{"formula": "YMn4P2", "sg": "P42/mnm", "xc": "r2SCAN", "magnetic moment [μB per atom]": 0.00}
{"formula": "Li2Cu5Si4O14", "sg": "P-1", "xc": "r²SCAN+U+rVV10", "magnetic moment [μB per atom]": 0.00}
{"formula": "hexagonal La2O3", "sg": "P-3m1", "xc": "r²SCAN+U", "magnetic moment [μB per atom]": 0.00}
{"formula": "BaSrSiSe4", "sg": "P2_1/m", "xc": "r²SCAN+rVV10", "magnetic moment [μB per atom]": 0.00}
{"formula": "Cs2Ba2O3", "sg": "R-3m", "xc": "r2SCAN", "magnetic moment [μB per atom]": 0.00}
{"formula": "Y2Te5O13", "sg": "P-1", "xc": "r²SCAN+U", "magnetic moment [μB per atom]": 0.00}
{"formula": "RbSrCl3", "sg": "Pm-3m", "xc": "r2SCAN", "magnetic moment [μB per atom]": 0.00}
{"formula": "Mg5O(OH)8", "sg": "P-3m1", "xc": "r²SCAN+rVV10", "magnetic moment [μB per atom]": 0.00}
{"formula": "GdTiO3", "sg": "Pnma", "xc": "r²SCAN+U", "magnetic moment [μB per atom]": 1.20, "experiment": "saturation moment per atom = 1.2 μB (single crystal, magnetometry)"}
{"formula": "Sc4HfN4", "sg": "R-3m", "xc": "r2SCAN", "magnetic moment [μB per atom]": 0.00}
{"formula": "cavoite (CaV3O7)", "xc": "r2SCAN", "magnetic moment [μB per atom]": 0.00}
{"formula": "FeCo5Ga2", "sg": "I4/mmm", "xc": "r2SCAN", "magnetic moment [μB per atom]": 1.37}
{"formula": "Fe4Ni3", "sg": "P-1", "xc": "r2SCAN", "magnetic moment [μB per atom]": 1.91}
{"formula": "Y4Ni3Sn4", "sg": "R3", "xc": "r2SCAN", "magnetic moment [μB per atom]": 0.00}
{"formula": "Zr2CuGe4", "sg": "Amm2", "xc": "r2SCAN", "magnetic moment [μB per atom]": 0.00}
{"formula": "AlGeTe3", "sg": "R-3", "xc": "r²SCAN+rVV10", "magnetic moment [μB per atom]": 0.00}
{"formula": "BaIrO3", "sg": "C2/c", "xc": "r2SCAN", "magnetic moment [μB per atom]": 0.20, "experiment": "BaIrO3 (9R, C2/m): saturation moment per atom = 0.006 μB (single crystal, weak ferromagnetism, approximate, below Tc)"}
{"formula": "AgZn2AlS4", "sg": "I-4", "xc": "r2SCAN", "magnetic moment [μB per atom]": 0.00}
{"formula": "LiCaPO4", "sg": "P6_1", "xc": "r2SCAN", "magnetic moment [μB per atom]": 0.00}
{"formula": "monoclinic Ni3(AsO4)2", "xc": "r²SCAN+U", "magnetic moment [μB per atom]": 0.00}
{"formula": "WC-type ZrSe", "sg": "P-6m2", "xc": "r2SCAN", "magnetic moment [μB per atom]": 0.00}
{"formula": "WCr22C6", "sg": "Fm-3m", "xc": "r2SCAN", "magnetic moment [μB per atom]": 0.00}
{"formula": "Nb2Mn3Ni", "sg": "P6_3/mmc", "xc": "r2SCAN", "magnetic moment [μB per atom]": 0.00}
{"formula": "ZnGaAlTe4", "sg": "I-4", "xc": "r²SCAN+rVV10", "magnetic moment [μB per atom]": 0.00}
{"formula": "HfTi5C5", "sg": "C2/m", "xc": "r2SCAN", "magnetic moment [μB per atom]": 0.00}
{"formula": "LiCaFeF6", "sg": "P-31c", "xc": "r²SCANh", "remark": "the magnetic order is undecided", "magnetic moment [μB per atom]": 0.00}
{"formula": "LaCo4B", "sg": "P6/mmm", "xc": "r2SCAN", "magnetic moment [μB per atom]": 0.71, "experiment": "saturation moment per atom = 0.533 μB (CeCo4B type)"}
{"formula": "K2Te3", "sg": "Pnma", "xc": "r²SCAN+rVV10", "magnetic moment [μB per atom]": 0.00}
{"formula": "UCu2As2", "sg": "P-3m1", "xc": "r2SCAN", "magnetic moment [μB per atom]": 0.00}
{"formula": "Ca2Si2AsP3", "sg": "C2", "xc": "r2SCAN", "magnetic moment [μB per atom]": 0.00}
{"formula": "CaGeN2", "sg": "I-42d", "xc": "r2SCAN", "magnetic moment [μB per atom]": 0.00}
{"formula": "Zn3Te2S", "sg": "P3m1", "xc": "r²SCAN+rVV10", "magnetic moment [μB per atom]": 0.00}